Simulation summary

Within PBE, alpha-CuInSe₂ is found to have a cell parameter a of 5.869 angstrom, a lattice parameter c of 11.81 angstrom, a theoretical density of 5.492 g/cm3, an avg. NN distance rNN of 2.498 angstrom and a smallest interatomic separation of 2.444 angstrom. Measurements on CuInSe2 (I-42d) find a = 5.785, c = 11.596 Å (diffraction) and a density of 5.77 g/cm³ (chalcopyrite).
tetragonal ZrVCoSi₂ in #119 was studied in PET-OMat-S (machine-learned potential), where its Voigt–Reuss–Hill shear modulus equals 38.43 GPa, its VRH Young's modulus equals 106.7 GPa, its second-order elastic constant C11 equals 176.2 GPa, its second-order elastic constant C12 equals 146.3 GPa, its second-order elastic constant C13 equals 137.6 GPa and its second-order elastic constant C33 equals 247.6 GPa.
Within PBEsol, Cu2AlGaS4 in I-4 is found to have a volume of 18.2 Å³ per atom.
Within HSE06+D3(BJ), a zincblende AlSb(110) slab (4.4-Å-thick slab) is found to have an ionization energy of 5.59 eV. When it is measured, the ionisation energy is 5.15 eV (single crystal, (110) face, photoelectric threshold).
A neutral indium-on-antimony antisite defect (next to 4 Al) in trigonal In₃GaAl₂Sb₆ in #156 (36-atom cell, chemical potentials of the pure elements) was studied in PBEsol (remark: doubtful), where its formation enthalpy equals 1.79 eV.
Within r2SCAN, a neutral tantalum monovacancy in monoclinic TiNb₂TaC₄ in #10 (calculated in a cell of 32 atoms) is found to have an avg. 1NN radial relaxation around the defect (+ outward, − inward) of 0.060 angstrom and a maximum atomic displacement in the host lattice of 0.094 angstrom.
Within r2SCAN, a neutral lead monovacancy (next to 5 S and 1 Se) in monoclinic Pb₂Sn₄S₃Se₃ in #6 (calculated in a cell of 24 atoms) is found to have an avg. 1NN radial relaxation around the defect (+ outward, − inward) of 0.230 angstrom and a maximum atomic displacement in the host lattice of 0.516 angstrom.
Titanium on the niobium site in hexagonal LiNbO₂ in #194 (Ti doping level: 25%) was studied in PBEsol (remark: doubtful: the moment doesn't fit the electron count, so bands are partly filled on this k-mesh), where its theoretical max. energy gap near EF equals 1.758 eV and its theoretical energy of the lowest unoccupied state relative to the highest occupied state equals 0.000 eV.
Within rSCAN, orthorhombic BaSrTiNbO₆ in #47 (remark: doubtful: it includes the strain energy of another functional's geometry) is found to have an enthalpy of formation of -3.26 eV per atom.
Within PBE, a cubic WAl₁₂(001) slab in #204 (7.6-Å-thick slab) (remark: doubtful) is found to have a density of electronic states g(E) within roughly 0.2 eV on either side of the Fermi level of 0.390 states/eV per atom.
Ti substituting for Sb (next to 3 Se and 3 Te) in Sb2SeTe2 in R3m (1 in 14) was studied in r2SCAN+D3(BJ), where its total magnetic moment per cell equals 1.001 Bohr magnetons and its maximum site-projected spin moment equals 0.831 Bohr magnetons.
As substituting for O in HfSiO4 in I41/amd (1 in 24) was studied in PBE, where its total magnetic moment per cell equals 1 Bohr magnetons and its maximum site-projected spin moment equals 0.233 Bohr magnetons.
A neutral indium-on-aluminum antisite defect (site 1 of 2) in rhombohedral In₃Al₂As₅ in #160 (calculated in a cell of 40 atoms) was studied in r2SCAN, where its avg. 1NN radial relaxation around the defect (+ outward, − inward) equals 0.128 angstrom and its maximum atomic displacement in the host lattice equals 0.147 angstrom.
Within PBE, rhombohedral TaAl in #166 is found to have a density of electronic states g(E) within roughly 0.4 eV on either side of the Fermi level of 0.702 states/eV per atom.
Within HSEsol, the (11-20) surface of ScZnAlO4 in R3m (6.5 Å film) is found to have an ionization energy of 6.51 eV.
a tetragonal BaCu₂As₂(100) slab in #139 (10.5-Å-thick slab) was studied in PBEsol, where its density of electronic states g(E) within roughly 0.2 eV on either side of the Fermi level equals 0.519 states/eV per atom.
a rhombohedral CSi₃(112̄0) slab in #160 (9.9-Å-thick slab) was studied in PBEsol, where its theoretical energy band gap equals 0.00 eV.
trigonal HfSeTe in #156 was studied in vdW-DF-cx, where its density of electronic states g(E) within roughly 0.2 eV on either side of the Fermi level equals 0.225 states/eV per atom and its mean carrier speed at the Fermi energy equals 4.192 10⁵ m/s.
Nb substituting for Ta in a sheet of TaS2 (under +4% of biaxial strain in its plane, 1 in 12) was studied in PET-OMAD-S (machine-learned potential), where its energy of substitution equals -0.07 eV.
a C54-TiSi₂(010) slab (6.1-Å-thick slab) was studied in PBEsol, where its avg. NN distance rNN equals 2.502 angstrom, its film thickness t from the outermost nuclear positions equals 5.148 angstrom and its smallest interatomic separation equals 2.473 angstrom.
Se substituting for C in TiMo3C2N2 in P-3m1 (1 in 8) was studied in r2SCAN (remark: doubtful: it includes the strain energy of another functional's geometry), where its energy of substitution equals 2.47 eV.
Within r2SCAN, a freestanding sheet of V₂CO₂ is found to have a density of electronic states g(E) within roughly 0.4 eV on either side of the Fermi level of 0.512 states/eV per atom, a spin polarization near the Fermi level of 65.92 % and a maximum site-projected spin moment of 0.975 Bohr magnetons.
Within PBEsol, a trigonal MoNbAs₂(101̄0) slab in #164 (11.5-Å-thick slab) is found to have a surface energy per unit area of 1.56 J/m2.
a hexagonal MoN(101̄0) slab in #194 (9.9-Å-thick slab) was studied in PET-OMat-S (machine-learned potential), where its surface energy per unit area equals 1.64 J/m2.
Within PBEsol, monoclinic In₂Ga₂AlP₅ in #8 is found to have a volume of 22.2 Å³ per atom.
jervisite (NaScSi₂O₆) was studied in PBEsol, where its enthalpy of formation equals -2.99 eV per atom.
Within PET-OMAD-S (machine-learned potential), h-ScN in P63/mmc is found to have a volume of 13.1 Å³ per atom. Experiment gives ScN (Fm-3m) a volume of 10.94 Å³/atom (diffraction).
Oxygen on the fluorine site (site 3 of 3) in monoclinic CdMg₃F₈ in #12 (O doping level: 12.5%) was studied in r2SCAN, where its cell parameter a equals 9.217 angstrom, its lattice constant b equals 6.391 angstrom, its lattice parameter c equals 4.857 angstrom, its ⟨dNN⟩ (dopant site, 3-fold coordination) equals 2.086 angstrom and its relative change in mean atomic volume equals 1.094 %.
Within HSE06, a trigonal WSiGe(0001) slab in #153 (4.5-Å-thick slab) is found to have a theoretical energy band gap of 0.00 eV.
Within LDA, the (10-10) surface of Mg2ZnO3 in P-3m1 (10.3 Å film) is found to have a work function φ of 4.19 eV.
Within PBE, a trigonal NiTeSe(112̄0) slab in #156 (5.6-Å-thick slab) is found to have a density of electronic states g(E) within roughly 0.2 eV on either side of the Fermi level of 0.733 states/eV per atom.
A freestanding sheet of monoclinic HfSnS₂Se₂ in #8 (layer count 1) was studied in PBE+D3(BJ), where its avg. NN distance rNN equals 2.581 angstrom, its thickness excluding van der Waals radii equals 3.115 angstrom, its cell parameter a equals 3.661 angstrom and its lattice constant b equals 6.557 angstrom.